Q: What does DFT (PBEsol) give for zinc blende GaN with Y on 41.7% of the cation sites (stress-free, one quasi-random Ga28Y20N48 cell) (remark: not checked against measurements)?
A: The a-axis lattice constant is 4.795 Å.

Task: estimate the DFT-LDA result for the wurtzite polymorph of GaN with 4.17 vacancies per 100 cation sites charge-balanced by 4.17 vacancies per 100 N sites (no applied stress or strain, modeled with a Ga₄₆N₄₆ cell).
Answer: a-axis lattice constant 3.164 Å and c-axis lattice constant 5.163 Å

Q: What does DFT-LDA give for the polar Pca2₁ phase of ZrO₂ with 3.12 cat.% Zn and compensating vacancies on 1.56% of O sites ((111) film, 0% epitaxial strain, one Zr₃₁ZnO₆₃ SQS supercell) (remark: not checked against measurements)?
A: The a-axis lattice constant is 5.212 Å, the b-axis lattice constant is 5.017 Å and the c-axis lattice constant is 5.040 Å.

Q: What does r2SCAN meta-GGA give for the polar Pca2₁ phase of HfO₂ with 6.25 cat.% Ca and compensating vacancies on 3.12% of O sites ((111) film, +2% epitaxial strain, one Hf₃₀Ca₂O₆₂ SQS supercell) (remark: not checked against measurements)?
A: The a-axis lattice constant is 5.297 Å, the b-axis lattice constant is 5.077 Å and the c-axis lattice constant is 5.131 Å.

Q: What does DFT-LDA give for the polar Pca2₁ phase of HfO₂ with 6.25 cat.% Al and compensating vacancies on 1.56% of O sites ((111) film, -2% epitaxial strain, one Hf₃₀Al₂O₆₃ SQS supercell) (remark: not checked against measurements; the polar phase is strongly distorted)?
A: The a-axis lattice constant is 5.136 Å, the b-axis lattice constant is 4.972 Å and the c-axis lattice constant is 4.984 Å.

Q: What does HSE06 hybrid DFT give for wurtzite Al₀.₈₃Sc₀.₁₇N with 16.7% Ga on the cation sublattice (zero stress, one Al₃₂Sc₈Ga₈N₄₈ special quasirandom structure (SQS)) (remark: not checked against measurements)?
A: The a-axis lattice constant is 3.191 Å and the c-axis lattice constant is 5.046 Å.

Task: estimate the DFT-LDA result for GaN in the NaCl (B1) structure containing 25% calcium and 25% hafnium on the metal sites (zero stress, one Ga₂₄Ca₁₂Hf₁₂N₄₈ special quasirandom structure (SQS)) (remark: not checked against measurements).
Answer: a-axis lattice constant 4.494 Å

Q: What does r²SCAN+rVV10 give for zinc blende ZnO with uncompensated vacancies on 4.17% of the O sites (stress-free, Zn48O46 cell) (remark: not checked against measurements)?
A: The a-axis lattice constant is 4.510 Å.

Q: What does r2SCAN meta-GGA give for tetragonal MgRuSn₄ [I4/mcm]?
A: The cell parameter a is 6.782 Å and the c lattice constant is 11.297 Å.
In the lab, MgRuSn4 (I4/mcm) shows a = 6.747, c = 11.181 Å (diffraction).

Q: What does HSE06 hybrid DFT give for arsenic-substituted Al₀.₆₇Sc₀.₃₃N in the wurtzite structure at an anion-site concentration of 2.08% (zero stress, one Al₃₂Sc₁₆N₄₇As special quasirandom structure (SQS)) (remark: not checked against measurements)?
A: The a-axis lattice constant is 3.283 Å and the c-axis lattice constant is 5.009 Å.

Q: What does DFT-LDA give for zinc blende Al0.67Sc0.33N with Be on 12.5% of the cation sites and compensating vacancies on 4.17% of the N sites (stress-free, one quasi-random Al26Sc16Be6N46 cell) (remark: not checked against measurements)?
A: The a-axis lattice constant is 4.466 Å.

Q: What does DFT (PBEsol) give for wurtzite AlN with 16.7% Gd on the cation sublattice ((0001) film, +2% epitaxial strain, one Al₄₀Gd₈N₄₈ SQS supercell) (remark: not checked against measurements)?
A: The a-axis lattice constant is 3.299 Å and the c-axis lattice constant is 5.017 Å.

Q: What does DFT-LDA give for the polar Pca2₁ phase of ZrO₂ with 6.25 cat.% Nd and compensating vacancies on 1.56% of O sites (zero stress, one Zr₃₀Nd₂O₆₃ special quasirandom structure (SQS)) (remark: not checked against measurements)?
A: The a-axis lattice constant is 5.234 Å, the b-axis lattice constant is 5.039 Å and the c-axis lattice constant is 5.069 Å.

Task: estimate the DFT (PBEsol) result for Y-doped rocksalt AlN with 8.33% of the cation sites substituted (zero stress, one Al₄₄Y₄N₄₈ special quasirandom structure (SQS)) (remark: not checked against measurements).
Answer: a-axis lattice constant 4.139 Å

Q: What does DFT (PBEsol) give for the perovskite modification of LaAlO₃ ((110) film at -2% biaxial strain, space group Imma, pseudocubic axes a ≤ b) (remark: not checked against measurements)?
A: The a-axis lattice constant is 3.769 Å, the b-axis length is 3.769 Å, the c lattice parameter is 3.704 Å, the formula-unit volume is 52.58 Å^3, the average cation–anion–cation bond angle between linked octahedra is 168.2 degrees and the maximum deviation from 90° of the angles between lattice vectors is 2.0 degrees.

Q: What does r2SCAN meta-GGA give for zb-AlN:Mg,Sn with Mg on 12.5% and Sn on 12.5% of cation sites (zero stress, one Al₃₆Mg₆Sn₆N₄₈ special quasirandom structure (SQS)) (remark: not checked against measurements)?
A: The a-axis lattice constant is 4.478 Å.

Q: What does r²SCAN+rVV10 give for a perovskite cell of 4 SrTiO₃ units with co-substitution of 1 Sr by La and 1 Ti by Al (configuration: lowest energy found, film orientation: (001), biaxial strain: +3%, space group: P1, axes: pseudocubic with a ≤ b) (remark: not checked against measurements; for one orientation of the dopants)?
A: The a-axis lattice constant is 3.981 Å, the b-axis length is 3.981 Å, the c lattice parameter is 3.791 Å, the formula-unit volume is 60.08 Å^3 and the average cation–anion–cation bond angle between linked octahedra is 168.8 degrees.

Task: estimate the DFT (PBEsol) result for wurtzite Zn0.67Mg0.33O with Ca on 4.17% of the cation sites (stress-free, one quasi-random Zn30Mg16Ca2O48 cell) (remark: not checked against measurements).
Answer: a-axis lattice constant 3.268 Å and c-axis lattice constant 5.182 Å

Q: What does r²SCAN+rVV10 give for graphitic-like hexagonal GaN (planarity enforced) with all-Sc cation columns along c making up 16.7% of the cation sites (no applied stress or strain, modeled with a Ga₄₀Sc₈N₄₈ cell)?
A: The a-axis lattice constant is 3.379 Å and the c-axis lattice constant is 4.596 Å.

Task: estimate the RPBE result for Heusler ScPd₂Sn.
Answer: cell parameter a 6.650 Å
Experiment gives it a = 6.502 Å (polycrystal, powder X-ray diffraction).

Task: estimate the r²SCAN+rVV10 result for rutile TiO2 with 2 In for Ti and 2 interstitial H in 8 formula units (lowest arrangement found, stress-free, space group Ima2, the ideal rutile cell's axes a ≤ b) (remark: not checked against measurements).
Answer: a-axis lattice constant 4.710 Å, b-axis length 4.710 Å, c lattice parameter 3.058 Å, formula-unit volume 33.87 Å^3 and maximum deviation from 90° of the angles between lattice vectors 3.1 degrees

Task: estimate the r²SCAN+rVV10 result for zb-AlN:Ca,Ti with Ca on 16.7% and Ti on 16.7% of cation sites (zero stress, one Al₃₂Ca₈Ti₈N₄₈ special quasirandom structure (SQS)) (remark: not checked against measurements).
Answer: a-axis lattice constant 4.540 Å

Q: What does r²SCAN+rVV10 give for Pca2₁ ZrO₂ with 6.25% Ti on the cation sites ((111) film, +1% epitaxial strain, one Zr₃₀Ti₂O₆₄ SQS supercell) (remark: not checked against measurements)?
A: The a-axis lattice constant is 5.298 Å, the b-axis lattice constant is 5.056 Å and the c-axis lattice constant is 5.080 Å.

Task: estimate the r²SCAN+rVV10 result for zinc blende Al0.67Sc0.33N with Hf on 6.25% of the cation sites and compensating vacancies on 2.08% of the cation sites (stress-free, one quasi-random Al28Sc16Hf3N48 cell) (remark: not checked against measurements).
Answer: a-axis lattice constant 4.575 Å